Benchmark for SiO2 (P212121)

Volume. Calculations give 15.12 Å³/atom with HSE06, 13.18 Å³/atom with BKS (force field), 12.75 Å³/atom with PBE+D3, 15.31 Å³/atom with Tersoff (force field), 13.51 Å³/atom with non-SCC DFTB (tight binding), 13.55 Å³/atom with Vashishta (force field), 15.28 Å³/atom with PBE, 15.3 Å³/atom with PET-OMat-S (machine-learned potential), 14.92 Å³/atom with PBEsol, 14.89 Å³/atom with PET-OMAD-S (machine-learned potential), 14.44 Å³/atom with r²SCAN, 13.28 Å³/atom with rigid-ion Morse (force field) and 15.51 Å³/atom with MACE-MPA-0 (machine-learned potential). Experiment gives 15.57 Å³/atom (diffraction).

Density. Calculations give 2.229 g/cm³ with PBEsol, 2.2 g/cm³ with HSE06 and 2.176 g/cm³ with PBE. In the lab it is 2.239 g/cm³ (β-tridymite, 428 K).